At the MACE-MPA-0 (machine-learned potential) level, the titanium vanadium germanide TiVGe [Pnma] shows a volume of 15.0 A^3/atom. At the EAM (force field) level, Mo2Co3Pt4 intermetallic [C2/m] shows a volume of 13.8 A^3/atom. According to r²SCAN, Ge2C [I-4m2] has a volume of 15.1 A^3/atom. According to r²SCAN, Ba2Sr6Ca intermetallic [C2/m] has a volume of 57.0 A^3/atom. At the r2SCAN+rVV10 level, the tin sulfide SnS [I4/m] shows a volume of 29.2 A^3/atom. In experiments on SnS (Pnma), the volume is 24.31 Å³/atom (diffraction). According to r²SCAN, Mo2As3 [P21/m] has a volume of 18.1 A^3/atom. According to LDA, Ru2CaBSi2 [P4/mmm] has a volume of 14.4 A^3/atom. According to PET-OMAD-S (machine-learned potential), Sr3AsP [P3m1] has a volume of 30.6 A^3/atom. According to r²SCAN, the nickel germanide Ni3Ge2 [R-3m] has a volume of 13.0 A^3/atom. At the r2SCAN+rVV10 level, TlSe-type GaInTe2 [I4/mcm] shows a volume of 29.7 A^3/atom. According to PET-OMat-S (machine-learned potential), NiCu3Ru5 intermetallic [Imm2] has a volume of 12.9 A^3/atom. At the MACE-MPA-0 (machine-learned potential) level, CsCl-type NpAs [Pm-3m] shows a volume of 21.4 A^3/atom. When NpAs (Fm-3m) is measured, the volume is 24.67 Å³/atom (diffraction). At the GGA-PBEsol level, Nb2Sn3 [Cmce] shows a volume of 20.9 A^3/atom. At the LDA level, the tin cadmium telluride Sn2CdTe3 [Fmmm] shows a volume of 29.0 A^3/atom. According to GGA-PBEsol, Cd5Se3Te2 [Imm2] has a volume of 30.5 A^3/atom. At the r2SCAN+D3(BJ)-ATM level, Ba4SiCl4 [C2/m] shows a volume of 39.6 A^3/atom.